DFT results

formula & space group & system & lab value & method & remark & result \\
\hline
Ta3VO10 & Pm & -0.75% biaxial strain in the (100) plane & - & PET-MAD-S 1.6 (machine-learned potential) & - & volume per atom 13.2 Å3/atom \\
Ga5PAs4 & R3m & biaxially strained by +1% in the (0001) plane & - & DFT (LDA) & - & m_e* 0.03 m0 \\
Pt2SSe3 & Cm & biaxially strained by -0.8% in the (100) plane & - & optB88-vdW & doubtful & density of electronic states g(E) within roughly 0.2 eV on either side of the Fermi level 0.192 states/eV per atom \\
β-SiC & - & biaxially strained by +2% in the (111) plane & unstrained SiC (F-43m): volume = 10.35 Å³/atom (diffraction) & Tersoff (force field) & - & volume per atom 10.1 Å3/atom \\
MgZnAl4O8 & F-43m & - & - & DFT (PBEsol) & - & ρ 4.067 g/cm3; mean nearest-neighbour distance 1.923 Å; unit-cell edge length a 8.102 Å; average nearest-neighbor distance at the 4-coordinate O site 1.927 Å \\
AgCuAl2 & R3m & - & - & DFT (PBE) & - & volume per atom 15.6 Å3/atom \\
GaB2N3 & Cmcm & - & - & r²SCAN+rVV10 & - & unit-cell edge length a 2.670 Å; length of lattice vector b 14.53 Å; cell length c 6.059 Å; ρ 3.769 g/cm3; mean nearest-neighbour distance 1.504 Å \\
InGa3P3As & P3m1 & - & - & PBEsol0 & - & calculated bandgap energy 2.10 eV \\
CuIn2 & P-3m1 & - & - & DFT (PBEsol) & - & volume per atom 20.1 Å3/atom \\
ScPbPI2 & P-6m2 & lattice parameters set to YPbPI2 values & - & r²SCAN+rVV10 & - & calculated bandgap energy 1.24 eV \\
ScAu2 & P6/mmm & at 3 GPa & - & DFT (r2SCAN) & without LO-TO splitting & maximum zone-center phonon frequency (no LO-TO splitting) 167 cm⁻¹ \\
WMoS3Se & P3m1 & - & - & PBE+D3(BJ) & - & formation energy -0.88 eV atom⁻¹ \\